Simulation summary

With phonons at Γ and the response to a field (r2SCAN+rVV10), we obtain for Ga$_{2}$Te$_{5}$ (digallium pentatelluride) (P4/nnc) (temperature: 600, bands: hse06, carriers: holes, doping: 19) an ε$_{static}$ as supplied to AMSET of 24.0 and an effective polar optical phonon energy ħω_po of 16 meV.
Calculations on Si$_{4}$N$_{5}$ (C2/m) with r2SCAN yield a mass per unit volume of 2.65 g/cc, a decomposition energy ΔE$_{d}$ (compound minus competing phases) of 98 meV atom⁻¹ and a cohesive energy of 5.88 eV/atom.
With r2SCAN, we obtain for Cu26OTe20 (Pm) a B$_{0}$ of 48 GPa.
With r2SCAN, we obtain for DyGa$_{2}$Sn$_{14}$ (F$\bar{4}$3m) a mass per unit volume of 5.77 g/cc, a decomposition energy ΔE$_{d}$ (compound minus competing phases) of 86 meV atom⁻¹ and a DOS(E$_{F}$) of 0.29 per eV per atom.
Calculations on Ti$_{2}$NbCdB$_{4}$ (P3m1) with r2SCAN yield an average volume per atom of 11.4 Å³ per atom.
Calculations on InNbO3 (Fd-3m) with r2SCAN yield a mass per unit volume of 5.74 g/cc, a decomposition energy ΔE$_{d}$ (compound minus competing phases) of 67 meV atom⁻¹ and a DOS(E$_{F}$) of 0.05 per eV per atom.
With r2SCAN+rVV10, we obtain for 2H-molybdenum disulphide (temperature: 300) a four-phonon contribution to the total scattering rate of heat-carrying phonons at 300 K (BTE, r2SCAN) of 2.0 % and a thermal-conductivity-weighted median phonon mean free path at 300 K from r2SCAN BTE calculations of 159.0 nm.
With HSE06, we obtain for monoclinic lanthanum niobate a calculated direct band gap of 5.44 eV. In the lab, it shows a band gap of 4.35 eV (monoclinic fergusonite, powder, UV-vis diffuse reflectance).
Calculations on GaAlP$_{2}$ (Pmc2$_{1}$) with G0W0 from r2SCAN, before the exciton yield a calculated G₀W₀ quasiparticle gap (excitonic effects neglected) of 2.40 eV.
Calculations on Ge3OF4 (P213) with r2SCAN+rVV10 yield an average volume per atom of 15.2 Å³ per atom.
With r2SCAN+rVV10, we obtain for AlAsTe (Pnma) a calculated energy band gap of 0.79 eV.
Calculations on Ba$_{2}$CaMg$_{2}$As$_{2}$F$_{4}$ (I4/mmm) with r2SCAN yield a B$_{0}$ of 55 GPa.
Calculations on a (301)-oriented surface of TaNb$_{6}$Al (I4/mmm) with r2SCAN yield a surface energy γ of 2.46 J/m².
Calculations on a (011)-oriented surface of SrWO$_{2}$N (Pmma) with r2SCAN yield a work function Φ of 3.56 eV.
With r2SCAN, we obtain for Mn$_{3}$Bi$_{2}$Sb (P6$_{3}$/mmc) a mass per unit volume of 8.31 g/cc, a decomposition energy ΔE$_{d}$ (compound minus competing phases) of 4 meV atom⁻¹, a cohesive energy of 2.90 eV/atom and a DOS(E$_{F}$) of 0.39 per eV per atom.
With r2SCAN+D4, we obtain for a (10$\bar{1}$1)-oriented surface of Pt$_{6}$SbAsTe$_{2}$ (P$\bar{6}$m2) a surface energy γ of 0.90 J/m².
With r2SCAN, we obtain for Cu$_{14}$ZnSi$_{4}$ (I$\bar{4}$2d) a mass per unit volume of 7.90 g/cc, a decomposition energy ΔE$_{d}$ (compound minus competing phases) of 16 meV atom⁻¹, a cohesive energy of 4.00 eV/atom and a DOS(E$_{F}$) of 0.19 per eV per atom.
With r2SCAN, we obtain for MgHfAuB3 (P-3m1) a calculated energy band gap of 0.00 eV.
Calculations on CaMgSnO$_{4}$ (P2$_{1}$/c) (wavelength: 193, thickness: 2000, diameter: 80, bias: 5, gap: HSE06, bands: semilocal) with a photodiode's simulation (drift-diffusion, with HSE06's gap and AMSET on r2SCAN's bands) yield a PD bandwidth of 6.42 GHz, a quantum efficiency η at λ = 193 nm of 100 %, a η × f$_{3dB}$ of 6.42 GHz and a saturation photocurrent density of 643.8 A/cm².
Calculations on CrAl4 (Im-3m) with PBEsol yield a calculated direct band gap of 0.21 eV.
With r2SCAN+rVV10, we obtain for Ba$_{6}$IrO$_{2}$ (C2/c) a mass per unit volume of 4.54 g/cc, a decomposition energy ΔE$_{d}$ (compound minus competing phases) of 83 meV atom⁻¹, a cohesive energy of 4.24 eV/atom and a DOS(E$_{F}$) of 0.46 per eV per atom.
Calculations on CuAu$_{3}$Ga$_{2}$Al$_{2}$Te$_{8}$ (P2) with r2SCAN's bands fitted to HSE06's (with spin-orbit coupling) yield a SOC-included HSE06 gap of the input bands of 1.63 eV.
Calculations on Zn$_{3}$SiAs$_{2}$Se$_{2}$ (P$\bar{4}$m2) with HSE06 yield a calculated energy band gap of 1.38 eV.
With r2SCAN, we obtain for Ba8Sc3Sb5O24 (Pm-3m) a formation enthalpy of -2.76 eV/atom.